With PBE+U, we obtain for a sheet of FeOCl (remark: not the ground state) a net moment of 1.67 μB per atom.
Calculations on MnZnS2 (Cm) (+1% biaxial strain in the (010) plane) with HSE06 hybrid DFT yield a net moment of 0.00 μB per atom.
Calculations on GdRuAl3 (Pm-3m) with PBE+U yield a net moment of 0.47 μB per atom.
In experiments on FeCo2Ge (Fm-3m), the saturation moment per atom is 1.435 μB (full-Heusler). Calculations on Heusler FeCo2Ge (Fm-3m) with DFT-LDA yield a net moment of 1.33 μB per atom.
With DFT (PBE), we obtain for VRuNiSi (I-4m2) (at 16 GPa) a net moment of 0.29 μB per atom.
With r2SCAN meta-GGA, we obtain for AgCu2Co (P-6m2) a net moment of 0.46 μB per atom.
Calculations on Mn2ZrTiO6 (R3) with PBE0 yield a net moment of 0.00 μB per atom.
Calculations on Fe2Co3Ni3 (Pmmm) (+2.4% strain along [100], no Poisson relaxation) with DFT (PBE) yield a net moment of 1.51 μB per atom.
Calculations on MnFe7 (Cmmm) (+1% biaxial strain in the (010) plane, other dimensions held) with LDA (VWN) yield a net moment of 1.94 μB per atom.
With DFT (PBEsol), we obtain for Co2Pd2Mn (R3m) (+2.4% biaxial strain in the (0001) plane) (remark: doubtful) a net moment of 1.53 μB per atom.
With RPBE, we obtain for a sheet of CrI3 a net moment of 0.75 μB per atom.
Calculations on Fe2PI (R-3m) with DFT (PBEsol) yield a net moment of 0.48 μB per atom.